Calculated properties

B4 Mo1 Nb1 (space group P6/mmm, #191), Va_Nb× defect, 24-atom cell, chemical potentials of the pure elements | DFT (PBE) (remark: doubtful: it includes the strain energy of another functional's geometry) | E_f: 1.72 eV
Mg2TiSiO6 (space group R3) | DFT (PBEsol) | transverse elastic wave velocity in the polycrystal: 5.490 km/s | Debye temperature derived from elastic moduli: 864.0 K
wurtzite GaP (space group P63mc), (11-20) surface, 7.6 Å film | HSE06@PBE | EA: 3.52 eV [expt.: GaP (F-43m): electron affinity = 3.8 eV]
Al1 Ga2 Sb3 (space group I-4m2, #119), Va_Al× defect, (001) biaxial strain ε = -1%, 30-atom cell, relative to the pure elements | DFT (PBEsol) (remark: doubtful) | E_f: 2.08 eV
SnGeTe2 (space group Cm), (010) surface, 4.3 Å film | LAK | EA: 3.75 eV
Pb2 Se3 Sn4 Te3 (space group P2/m, #10) | DFT (PBEsol) | lowest zone-center optical phonon frequency (negative if imaginary): 23.40 1/cm
(010) Al6 Cu1 Ni5 surface (space group Cmmm, #65), thickness t = 6.1 Å | EAM (force field) | surface energy σ: 1.28 J/m^2
Al2 C4 Ta3 Ti3 (space group P3m1, #156), Ag_Ti defect (site 3 of 3), x_Ag = 16.7% | vdW-DF-C09 | DOS near EF (about ±0.4 eV): 0.343 states/eV per atom
(11-20) Ag1 Al1 Cu1 surface (space group R3m, #160), thickness t = 7.2 Å | DFT (PBE) | avg. NN distance rNN: 2.553 angstrom | height difference between the highest and lowest nuclei in the film: 5.835 angstrom | minimum interatomic distance: 2.426 angstrom
CoNiCu (space group Imm2), (110) surface, 10.1 Å film | DFT (PBEsol) | DOS near EF (about ±0.2 eV): 1.132 states/eV per atom | spin polarization P close to the Fermi level: -73.78 % | largest atomic spin magnetic moment: 1.749 μ_B
C4 Nb1 Ta2 Ti1 (space group Cmmm, #65) | PET-MAD-S 1.6 (machine-learned potential) | bulk modulus: 250 GPa
SnSiGe2 (space group R3m), (11-20) surface, 6.2 Å film, hydrogen-capped | optB88-vdW | EA: 3.24 eV
(001) Al2 Ga2 Ge1 O8 surface (space group C2/m, #12), thickness t = 22.9 Å | DFT (LDA) | theoretical VBM–CBM gap: 1.37 eV
TiTaWN3 (space group P3m1), neutral W-on-Ti antisite, 24-atom cell | DFT (LDA) | DOS near EF (about ±0.4 eV): 0.212 states/eV per atom
Ga2 S1 Se2 Te1 Tl2 (space group Fmm2, #42) | PET-OMAD-S (machine-learned potential) | ΔEf: -0.48 eV/atom
(001) rock-salt lead telluride surface, thickness t = 9.8 Å | DFT (LDA) (remark: doubtful: it includes the strain energy of another functional's geometry) | surface energy σ: 0.32 J/m^2
Al3 Ga1 In2 N6 (space group P3m1, #156), Se_N defect (site 6 of 6), 1/18 substitution | r²SCAN+D3(BJ)-ATM (remark: doubtful: it includes the strain energy of another functional's geometry) | substitutional energy: 2.42 eV
strontium hafnate (SrHfO3) (space group Pnma, #62), Ta_Hf defect, 1/8 substitution | PET-OMat-S (machine-learned potential) | substitutional energy: 2.32 eV
TaVWN3 (space group P-6) | PET-OMat-S (machine-learned potential) | second-order elastic constant C44: 134.1 GPa | isotropic Poisson ratio (VRH): 0.309
(11-20) K1 O2 Sc1 surface (space group R-3m, #166), thickness t = 9.6 Å | DFT (r2SCAN) | ionization energy: 3.95 eV
Al2Ni (space group P-3m1), (11-20) surface, 8.3 Å film | EAM (force field) | surface energy σ: 1.43 J/m^2
(100) Ga2 S2 Se1 surface (space group Imm2, #44), thickness t = 7.5 Å | DFT (LDA) | ionization energy: 6.10 eV
Si4 Sn3 (space group R3m, #160), Al_Si defect (site 1 of 8), x_Al = 12.5% | DFT (PBEsol) | DOS near EF (about ±0.4 eV): 0.220 states/eV per atom
(110) Ge1 Ni1 Pt1 Si1 surface (space group P4mm, #99), thickness t = 4.8 Å | revPBE | DOS near EF (about ±0.2 eV): 0.276 states/eV per atom